Compound; Symmetry; System; Method; Remark; Calculated band gap [eV]; observed
β-CrPO4; Cmcm; +3% biaxial strain in the (001) plane, other dimensions held; PBE0; not the ground state; 4.13; -
HfSiC2; R3m, rhombohedral; -; DFT (LDA); -; 1.17; -
lime (calcium oxide); -; -; HSE06@PBE; -; 5.63; band gap = 6.9 eV (rocksalt)
InGa2N3; I-4m2; +2% biaxial strain in the (001) plane, other dimensions held; PBE+D3; -; 0.59; -
Li2TiWO6 (lithium titanium tungsten oxide); R3, rhombohedral; -; PBEsol0; -; 4.97; -
Ge4SSeTe2; Pm, monoclinic; -; GW (G0W0@PBE); -; 0.71; -
GeSi7; Pm, monoclinic; applied [010]–[100] shear of +1.5%; DFT (PBEsol); -; 0.19; -
WMo6; R-3; -; revTPSS; -; 0.00; -
InGa3Al2N6 (indium gallium aluminum nitride); Cm, monoclinic; -3% isotropic strain within the (001) plane; DFT (PBE); -; 2.11; -
WReS2Se2; -; sheet; MS2; -; 0.00; -
LiBSiO4; I-4, tetragonal; -; GW (G0W0@PBEsol); -; 9.43; -
Na4Br3Cl; Pm-3m, cubic; -; LDA (VWN); -; 4.05; -
Fe; Fm-3m; -; optB88-vdW; doubtful; 0.00; Fe (Im-3m): band gap = 0 eV (a metal, no gap)
CdZnC2S6; R-3; -; optB88-vdW; -; 0.64; -
PbSi4CGe4; Imm2; +3% biaxial strain in the (001) plane, other dimensions held; RPBE; -; 0.00; -
zirconium titanate (ZrTiO4); P-4m2, tetragonal; at 20 GPa; GW (G0W0@PBE); -; 3.95; ZrTiO4 (alloy, Pbcn) at ambient pressure: band gap = 3.65 eV (diffuse reflectance at room temperature)
LiIn; Pm-3m; on the lattice of LiPb; DFT (r2SCAN); -; 0.00; -
HfZrSi2O8; I-4m2; +1.2% uniaxial strain along [100]; HSE06@PBE; -; 6.79; -
alpha-beryllium oxide; -; applied [0001]–[11-20] shear of +2.25%; GW (G0W0@PBE); -; 10.30; unstrained BeO (P63mc): band gap = 10.6 eV
CdI2-type hafnium diselenide; -; -; hybrid DFT (HSE06); -; 1.05; band gap = 1.13 eV (n-type)
Li2SrTaNbO7; I4mm, tetragonal; -; HSE06@PBE; -; 3.57; -
Sc2InGaO6 (scandium indium gallium oxide); R3, rhombohedral; uniaxial strain ∥ [1-100]: +3%; HSE03; -; 4.57; -
SnPBr; P3m1, trigonal; -; GW (G0W0@LDA); -; 1.26; -
w-boron nitride; P6_3mc, hexagonal; -; HSE06@PBE; -; 6.60; BN (adamantine): band gap = 6.5 eV (300 K)